Calculated properties

Calculations on a gallium substitutional on tin in SnInO₄ (I-4m2) (1 out of 5) with DFT-r2SCAN yield a lattice parameter along the a axis of 4.043 Å, a length of lattice vector c of 10.39 Å, a ⟨d_NN⟩ (dopant site, 6-fold coordination) of 1.976 Å and an atomic volume change ΔΩ/Ω_0 of -1.647 %.

Calculations on TaNb₅As₂P₄ (Cm) with DFT-r2SCAN yield a lattice parameter along the a axis of 12.02 Å, a unit-cell edge length b of 3.376 Å and a length of lattice vector c of 10.14 Å.

Calculations on a chromium substitutional on tellurium (4-fold site) in Ga₂Te₅ (I4/m) (1 out of 20) with DFT-r2SCAN yield a lattice parameter along the a axis of 8.108 Å, a length of lattice vector c of 6.911 Å, a ⟨d_NN⟩ (dopant site, 4-fold coordination) of 2.816 Å and an atomic volume change ΔΩ/Ω_0 of -0.993 %.

Calculations on a lead substitutional on calcium in CaYSc₂Se₄ (P2/m) (1 out of 4) with DFT-r2SCAN yield a lattice parameter along the a axis of 6.952 Å, a unit-cell edge length b of 3.988 Å, a length of lattice vector c of 6.937 Å, a ⟨d_NN⟩ (dopant site, 6-fold coordination) of 2.963 Å and an atomic volume change ΔΩ/Ω_0 of 1.257 %.

With DFT-r2SCAN, we obtain for Nb substituting for Pd in B2 PdAl (Pm-3m) (1 in 16) a lattice parameter along the a axis of 3.064 Å, a ⟨d_NN⟩ (dopant site, 8-fold coordination) of 2.692 Å and an atomic volume change ΔΩ/Ω_0 of 1.194 %.

Calculations on PrMnGe (P4/nmm) with DFT-PBEsol yield a lattice parameter along the a axis of 3.982 Å, a length of lattice vector c of 7.134 Å, a volumetric mass density of 7.883 g/cm³, an average nearest-neighbor distance ⟨d_NN⟩ of 2.628 Å and a shortest interatomic contact of 2.457 Å. When it is measured, a = 4.182 Å.

With DFT-r2SCAN, we obtain for a zirconium substitutional on strontium in SrNiSn₃ (I4mm) (1 out of 5) a lattice parameter along the a axis of 4.749 Å, a length of lattice vector c of 10.81 Å, a ⟨d_NN⟩ (dopant site, 17-fold coordination) of 3.653 Å and an atomic volume change ΔΩ/Ω_0 of -0.677 %.

Calculations on SrSn₂Ge₂ (P-3m1) with DFT-r2SCAN yield a lattice parameter along the a axis of 4.818 Å, a length of lattice vector c of 6.994 Å, a volumetric mass density of 5.554 g/cm³, an average nearest-neighbor distance ⟨d_NN⟩ of 2.850 Å and a shortest interatomic contact of 2.735 Å.

With DFT-r2SCAN, we obtain for a tungsten substitutional on iron in FePt₃ (P4/mmm) (1 out of 8) a lattice parameter along the a axis of 3.899 Å, a length of lattice vector c of 3.878 Å, a ⟨d_NN⟩ (dopant site, 12-fold coordination) of 2.739 Å and an atomic volume change ΔΩ/Ω_0 of 0.598 %.

With DFT-r2SCAN, we obtain for Zr₂In (P6₃/mmc) a lattice parameter along the a axis of 5.061 Å, a length of lattice vector c of 6.050 Å, a volumetric mass density of 7.356 g/cm³, an average nearest-neighbor distance ⟨d_NN⟩ of 2.956 Å and a shortest interatomic contact of 2.922 Å.

With DFT-r2SCAN, we obtain for MgHfPt₂Bi₂ (Fdd2) a lattice parameter along the a axis of 9.161 Å, a unit-cell edge length b of 9.165 Å and a length of lattice vector c of 12.98 Å.

Calculations on iron on a lattice site in Nb (1 out of 32) with DFT-r2SCAN yield a lattice parameter along the a axis of 3.289 Å, a ⟨d_NN⟩ (dopant site, 8-fold coordination) of 2.752 Å and an atomic volume change ΔΩ/Ω_0 of -1.408 %.